Computed values

hexagonal ordered BaZnSi0.5Ge0.5 (P-6m2, No. 187) was studied in PBEsol+D3, where its volume per atom equals 26 Å³/atom. monoclinic In4NSbPAs (Cm, No. 8) was studied in HSE06 hybrid DFT, where its E_form equals -0.1 eV per atom. Within r2SCAN meta-GGA, tetragonal WRuIr2 (P4/mmm, No. 123) (on the lattice of WRuNi2) is found to have a basal-plane ρλ of 9.802 10⁻¹⁶ Ω m² and a ρ0 × λ (∥ c) of 8.859 10⁻¹⁶ Ω m². rhombohedral arsenic tritelluride (-3% uniaxial strain along [0001]) was studied in rVV10, where its volume per atom equals 29 Å³/atom. As measured, unstrained As2Te3 (C2/m) has a volume of 28.35 Å³/atom (300 K, diffraction).